Simulation summary

At the r²SCAN+rVV10 level, AgSb2Se3Cl (P21/m, #11) (remark: without LO-TO splitting) shows a highest-frequency Γ mode without LO–TO splitting of 221 cm-1. According to r²SCAN, PdCu2Al6 (P-62m, #189) has a width of the hyperbolic energy window of 0.00 eV, a C*ab of 3, a perceptual lightness L* of 85, a redness (a*) of 1, a b* of -3 and a lowest principal plasma energy of 6.01 eV. At the phonons alone in PBEsol, at 300 K level, Pd3PtAl3Si (R3, #146) shows an electronic mean free path ℓ at room temperature of 11.3 nm. According to r²SCAN, rhombohedral ZnIn2S4 (R3m) (remark: or more) has a maximum eigenvalue of the hole effective-mass tensor of 50 mₑ. At the PBEsol level, Au3PbSi (Amm2, #38) shows a calculated density of 13.27 g/cm³ and a density of states at the Fermi level of 0.353 per eV per atom. According to r²SCAN+rVV10, from the optical spectrum, LiSc3Zn8 (Pmmm) (wavelength: 633, thickness: 10) has a Drude plasma energy ħω_p of 4.20 eV. According to r²SCAN+rVV10, Sr2ScSbO6 (Fm-3m) has a magnetic moment per atom of 0.00 μB per atom. According to r²SCAN, Li5OBr3 (P4/mmm) has a formation energy per atom of -1.74 eV/atom. At the DD-RSH-CAM with spin-orbit coupling level, CaZn2P2 (P-3m1) shows a theoretical VBM–CBM gap of 1.59 eV. According to HSE06, HfOBr2 (Immm, #71) has a theoretical smallest valence-to-conduction band separation at the same k-point of 3.55 eV. At the r²SCAN+rVV10, for the best-conducting or the mean polarisation level, Ca2HgN (P-3m1, #164) shows a ħω at interband Im ε = 1 (best-conducting or mean polarization) of 0.54 eV and a lowest plasmon resonance energy (max-conductivity or avg. polarization) of 2.41 eV. According to HSE06+D3, BiTeBr (P3m1, #156) has a V/N of 32.9 Å3/atom. According to r²SCAN, CsCu4Se3 (P4/mmm, #123) has a V/N of 21.1 Å3/atom. At the DD-RSH-CAM with spin-orbit coupling level, K2BeGeSe4 (I-42m) shows a theoretical VBM–CBM gap of 3.26 eV. According to r²SCAN+rVV10, LiSr2CuAs2 (Pmmn) has a theoretical VBM–CBM gap of 0.81 eV. According to HSE06, BiSBr (C2/m, #12) has a theoretical smallest valence-to-conduction band separation at the same k-point of 2.53 eV. Experimentally, BiSBr (Pnma) has a smallest direct gap of 2.03 eV (film, photothermal deflection spectroscopy). At the PBEsol level, Pd2CuAgH2 (Cmmm, #65) shows a logarithmic average phonon frequency ω_log of 35.0 meV, a London penetration depth λL in the clean limit of 39 nm, an intrinsic coherence length ξ0 of 7459 nm and a λ⟨ω²⟩ of 1149 meV². At the r²SCAN+rVV10 level, VO(PO4) (P4/n) (temperature: 300) shows a largest principal value of the lattice thermal conductivity tensor at room temperature from r²SCAN with van der Waals interactions of 13.5 W/m-K, a 300 K lattice thermal conductivity (LTC) in the lowest-κ direction from r2SCAN Boltzmann transport calculations of 2.77 W/m-K, a ratio of the largest to the smallest principal lattice thermal conductivity at room temperature in r2SCAN with van der Waals interactions of 4.9, an isotope-pure κph at room temperature, averaged over directions (BTE, r2SCAN) of 9.93 W/m-K, a mean relative phonon linewidth at room temperature (dispersion-corrected r2SCAN) of 1.4 % and a coherence fraction κC/(κP + κC) at room temperature from r2SCAN BTE calculations of 3 %. According to r²SCAN, from the Fermi surface, BaMgGa3 (I-4m2) has an average plasma frequency of 4.05 eV. At the r²SCAN level, Lu3B2N4 (Immm, #71) shows a magnetic moment per atom of 0.00 μB per atom. According to GW (G0W0@r²SCAN), Lu2InGa3O9 (P63cm, #185) (start: r²SCAN) has a theoretical VBM–CBM gap of 4.73 eV. According to DD-RSH-CAM with spin-orbit coupling, ordered AuBr0.5Cl0.5 (Pmma, #51) has a theoretical VBM–CBM gap of 3.24 eV. At the r²SCAN+rVV10 level, BiClF2 (R3m, #160) shows a stabilisation energy of the polar phase relative to the non-polar reference of 37.2 meV/atom and a ferroelectric switching barrier of 46.0 meV/atom. According to r²SCAN, LuCd3 (Cmcm, #63) has a V/N of 22.4 Å3/atom. Experimentally, it has a volume of 22.39 Å³/atom (diffraction). At the r²SCAN level, ZnBr2 (I-42d, #122) shows a magnetic moment per atom of 0.00 μB per atom. At the PBE+U level, MgMn2F6 (R3, #146) shows a formation energy per atom of -3.24 eV/atom. According to HSE06, ZnB2Se4 (I-4) has a theoretical VBM–CBM gap of 3.19 eV. According to r²SCAN+D4, monoclinic Cd(OH)2 has a calculated density of 4.93 g/cm³ and a formation energy with respect to competing phases of -27 meV/atom. Measurements on it find a density of 4814 kg/m³ (γ, 293 K). At the r²SCAN level, ThRhBi (F-43m) shows a magnetic moment per atom of 0.00 μB per atom. According to r²SCAN, CrB-type SrSi has an integrated solar absorptance A_sol of an optically flat surface of 64 %, a plasmonic quality factor −ε1/ε2 at 633 nm of 0.00, an optical reflectance for 633 nm light of 35 % and a luminous transmittance in daylight (10 nm film) of 33 %. At the rev-vdW-DF2 level, Ba2OS (P4/nmm, #129) shows a V/N of 27.9 Å3/atom. According to r²SCAN, Cs2Mo3O9(TeO3) (P63, #173) has a magnetic moment per atom of 0.00 μB per atom.